DFT results

1. Ce2NOCl (P3m1), P3m1 order with 100% unlike pairs: GGA-PBEsol lattice constant a 3.924 Å, lattice constant c 6.987 Å, density 6.162 g/cm³, mean distance to the nearest neighbour 2.442 Å
2. trigonal HgPb5S3Te3 (P3m1, #156): GGA-PBEsol (remark: doubtful: the gap is so narrow that the bands may be inverted) electron effective mass 0.27 electron masses
3. orthorhombic Ir2Mg4YSr (Amm2, #38): GGA-PBEsol density of states within about 0.2 eV of the Fermi level 0.554 states/eV per atom
4. tetragonal Al3Fe4Mn (P4/mmm, #123), +2% strain applied along the [001] axis: PBEsol+SOC largest spin moment on one atom 1.792 μB, largest orbital moment on one atom, in size 0.016 μB
5. Mg4SSe2Te (I-42m): HSE calculated band gap 3.38 eV
6. FeNi7 (P-6m2): PBEsol+DMFT largest lasting moment of a d shell in the paramagnet 2.576 μB, largest instantaneous moment of a d shell 2.796 μB
7. Ni2CuAl (P4/mmm): PET-OMat-S (machine-learned potential) formation energy -0.40 eV per atom; vs experiment: Ni2CuAl (alloy, Pm-3m): formation enthalpy = -155.6 kJ/mol (high-temperature direct reaction calorimetry)
8. trigonal Bi2ZrTi3P2 (P3m1, #156), in the Hf3ZrBi2P2 lattice: PET-OMat-S (machine-learned potential) shear modulus (Hill average) 41.92 GPa, Young's modulus (Hill average) 103.2 GPa, elastic constant C11 113.7 GPa, elastic constant C12 46.00 GPa, elastic constant C13 35.07 GPa, elastic constant C33 115.0 GPa
9. orthorhombic ordered Sn0.4Ge0.3Si0.3 (Imm2, #44), (001)-plane biaxial strain: -3%: DFT-LDA volume 24.3 Å³ per atom
10. cubic Cr2WNb (Fm-3m, #225): MACE-MPA-0 (machine-learned potential) (remark: without LO-TO splitting) highest zone-center phonon 291 cm⁻¹
11. tetragonal Pt2Cr (I4/mmm, #139): PBEsol+DMFT largest lasting moment of a d shell in the paramagnet 1.343 μB, largest instantaneous moment of a d shell 2.471 μB, mass enhancement of the quasiparticles 2.103
12. rhombohedral CdPtSr2 (R3m, #160): PET-MAD-S 1.6 (machine-learned potential) (remark: without LO-TO splitting) highest zone-center phonon 165 cm⁻¹
13. LaCuZn2Si (Imm2): GGA-PBEsol volume 17.7 Å³ per atom
14. orthorhombic RuGeO4 (Cmmm, #65), in the RuWO4 lattice: PBEsol+DMFT largest lasting moment of a d shell in the paramagnet 1.423 μB, largest instantaneous moment of a d shell 1.962 μB, mass enhancement of the quasiparticles 3.347
15. monoclinic Al8Pt4IrCo (C2/m, #12), (010)-plane biaxial strain: -1.6%: r²SCAN lattice constant a 13.64 Å, lattice constant b 4.248 Å, lattice constant c 7.150 Å, density 10.16 g/cm³, mean distance to the nearest neighbour 2.491 Å, shortest distance from Co to its first shell of neighbours 2.523 Å
16. γ-ZrH (P42/mmc), +0.8% biaxial strain in the (001) plane: GGA-PBEsol (remark: doubtful) density of states within about 0.2 eV of the Fermi level 0.540 states/eV per atom, mean Fermi velocity 3.197 10⁵ m/s
17. tetragonal Ag3Pt (I4/mmm, #139): HSE density of states within about 0.2 eV of the Fermi level 0.226 states/eV per atom, mean Fermi velocity 11.84 10⁵ m/s, shear modulus (Hill average) 38.36 GPa, Young's modulus (Hill average) 104.2 GPa, elastic constant C11 153.0 GPa, elastic constant C12 102.4 GPa
18. monoclinic V2Ca2N3 (C2/m, #12): GGA-PBEsol mean distance from the V site to its 4 nearest neighbours 1.937 Å
19. cubic PbCs2F6 (Fm-3m, #225): HSE (remark: doubtful) hole mass (harmonic mean over directions) 6.181 m_e
20. tetragonal AgPt6Sc (P4/mmm, #123): HSE lowest optical phonon at the zone centre (negative if imaginary) 77.98 cm⁻¹
21. tetragonal CoIr9Ru2 (P4/mmm, #123), under biaxial strain of +2.4% in the (001) plane, other dimensions fixed: GGA-PBEsol mean distance to the nearest neighbour 2.701 Å, shortest distance from Co to its first shell of neighbours 2.701 Å, longest distance from Co to its first shell of neighbours 2.748 Å
22. cubic CaF2 (Fm-3m, #225): mBJ calculated band gap 10.23 eV; vs experiment: optical gap = 11.2 eV (VUV reflectance)
23. Sn2CdHgS4 (P2/m): r²SCAN formation energy -0.29 eV per atom
24. monoclinic Al4CuRu (C2/m, #12): PBEsol+DMFT largest lasting moment of a d shell in the paramagnet 0.060 μB, largest instantaneous moment of a d shell 1.384 μB, mass enhancement of the quasiparticles 1.068
25. tetragonal Zn2CdMgS4 (I-42m, #121), (001)-plane biaxial strain: +1.5%: r²SCAN volume 21.9 Å³ per atom
26. tetragonal PtNi2Ti (P4/mmm, #123): GGA-PBEsol calculated band gap 0.00 eV
27. tetragonal PdSr2H4 (I4/mmm, #139): GGA-PBEsol bulk modulus 42 GPa
28. tetragonal RhTi2 (I4/mmm, #139), +3% strain applied along the [001] axis: GGA-PBEsol volume 15.0 Å³ per atom
29. cubic SnMg6SiNF (F-43m, #216): PET-MAD-S 1.6 (machine-learned potential) volume 16.2 Å³ per atom
30. rhombohedral Ga6InSb7 (R3m, #160): MACE-MPA-0 (machine-learned potential) elastic constant C44 20.51 GPa, Poisson's ratio (Hill average) 0.285, Vickers hardness (empirical estimate) 3.582 GPa, longitudinal speed of sound in a polycrystal 3.841 km/s, transverse speed of sound in a polycrystal 2.105 km/s, elastic Debye temperature 223.2 K
31. CsAgO2 (Cmcm): evGW0@r²SCAN calculated smallest direct gap 3.939 eV
32. orthorhombic Au2Pd (Cmmm, #65): r²SCAN density of states within about 0.4 eV of the Fermi level 0.401 states/eV per atom, energy relative to the I4/mmm order -12.90 meV/atom